[PET-OMAD-S (machine-learned potential)] NbW₃O₈ in Cmmm: average volume per atom = 11.2 Å³ per atom
[DFT-PBEsol] Al₃GaN₄ in Pm3̄m, P = 12 GPa: lowest zone-center optical phonon frequency (negative if imaginary) = 238.7 1/cm
[vdW-DF-cx] Fe₂Ru₂Ni in I4mm: magnetic moment = 0.95 Bohr magnetons per atom
[DFT (LDA)] 2H-CuGaO2 in P63/mmc: average volume per atom = 10.6 Å³ per atom [measured: CuGaO2 (R-3m): volume 11.32 Å³/atom (diffraction)]
[DFT-PBEsol] orthorhombic BaTiO₃, -1.5% strain applied along the [010] axis: average volume per atom = 12.7 Å³ per atom [measured: unstrained BaTiO3 (Amm2): volume 12.85 Å³/atom (diffraction)]
[DFT-PBEsol] MnCuCd₂ in P4/mmm, (001) in-plane biaxial strain of +2.4%: average volume per atom = 16.0 Å³ per atom
[LAK] TiWCr2C2 in P4mm, -0.75% uniaxial strain along [110]: N(E) within ~0.2 eV of E_F = 0.560 states/eV per atom
[r2SCAN+D3(BJ)] zinc-blende AlP, P = 3 GPa (remark: without LO-TO splitting): highest Γ-point phonon frequency = 462 1/cm [measured: AlP (sphalerite, F-43m) at ambient pressure: zone-centre TO phonon 439 cm⁻¹ (298 K)]
[PBE+U] lithium niobate-type MgTiO₃: calculated lowest direct band-gap energy E_dir = 3.888 eV [measured: MgTiO3 (R-3): band gap 3.7 eV (298 K)]
[TPSS] PbSrTa2O6 in P4/mmm: average volume per atom = 13.4 Å³ per atom
[GW (G0W0@PBE)] anatase-type ZrO₂, (001) in-plane biaxial strain of +2%: calculated band-gap energy = 5.38 eV [measured: unstrained ZrO2 (phase not stated): band gap 5.7 eV (approximate)]
[rev-vdW-DF2] AlB3N2As2 in Pmm2, at 2 GPa: CBM effective mass = 0.45 m0
[DFT-r2SCAN] Sc₃AlGaN₅ in Imm2, (010) in-plane biaxial strain of +0.75%: calculated lowest direct band-gap energy E_dir = 1.463 eV
[DFT-r2SCAN] ZrTiV₂O₈ in C222, -0.5% strain applied along the [100] axis: N(E) within ~0.4 eV of E_F = 0.401 states/eV per atom, spin polarization P close to the Fermi level = 99.48 %, maximum atom-resolved spin moment = 1.045 μB
[WC+SOC] hcp Ag: calculated band-gap energy = 0.00 eV [measured: Ag (Fm-3m): band gap 0 eV (a metal, no gap)]
[PBE+D3(BJ)] Ga8PAs6Sb in Pmm2 (remark: doubtful: it includes the strain energy of another functional's geometry): formation energy from the elements = -0.27 eV per atom